First-principles data

compound  space group  system  experimental value  functional  remark  result
Ga3AlP2As2  #1  Pb(Al) center, 1 of 4 replaced  -  PBEsol  doubtful: it includes the strain energy of another functional's geometry  energy of substitution 2.4 eV
ordered W0.25Mo0.75N  #8  Sn(W) center (site 1 of 2), 1 of 4 replaced  -  PBEsol  -  DOS within ~0.4 eV of E_F 0.405 states/eV per atom
sodium manganese oxide (Na2Mn3O7)  #2  -  a = 6.656, b = 6.835, c = 7.522 Å (295 K, laboratory powder XRD, on the paper's own axes)  PBEsol  -  cell length a 6.714 angstrom; lattice parameter b 6.782 angstrom; c 7.507 angstrom
iron nickel boride (FeNiB2)  -  (010) thin film, film thickness ~9 Å, plane indexed on the ordered lattice, Co replacing the outermost Fe atoms  -  LDA  -  calculated electronic band gap 0.0 eV
hafnium tin oxide (HfSnO4)  #8  neutral Va(O) center (site 2 of 8), 36-atom supercell, elemental reference states  -  r²SCAN  doubtful: it includes the strain energy of another functional's geometry  defect formation enthalpy ΔH_f 6.8 eV
zinc indium sulfide  -  nanosheet  -  PW91  doubtful  E_vac − E_F 6.8 eV
potassium zinc phosphide (K4ZnP2)  #166  neutral Va(P) center, 28-atom supercell, elemental reference states  -  PBE  -  defect formation enthalpy ΔH_f 2.6 eV
InAl3NAs3  #8  -  -  PBEsol  -  cell length a 7.779 angstrom; lattice parameter b 7.720 angstrom; c 6.560 angstrom